According to mBEEF, Mg6 S1 Se1 Te4 (P3m1) has a mean electron mass of 0.32 electron masses.
At the PET-MAD-S 1.6 (machine-learned potential) level, Lu₄CuIn₃ intermetallic (P4/mmm) (+2.4% biaxial strain in the (001) plane) shows a volume of 23.5 Å³ per atom.
According to HSE, the silver molybdenum oxide Ag₂Mo₂O₇ (P-1) has a calculated smallest direct gap of 3.483 eV, a Poisson's ratio (Hill average) of 0.342, a longitudinal speed of sound in a polycrystal of 2.866 km/s, a transverse speed of sound in a polycrystal of 1.404 km/s and an elastic Debye temperature of 193.4 K. Experiment gives it a smallest direct gap of 2.71 eV (diffuse reflectance).
At the r²SCAN level, C2 Cd1 Si1 Zr4 (P-6m2) shows a volume of 17.3 Å³ per atom.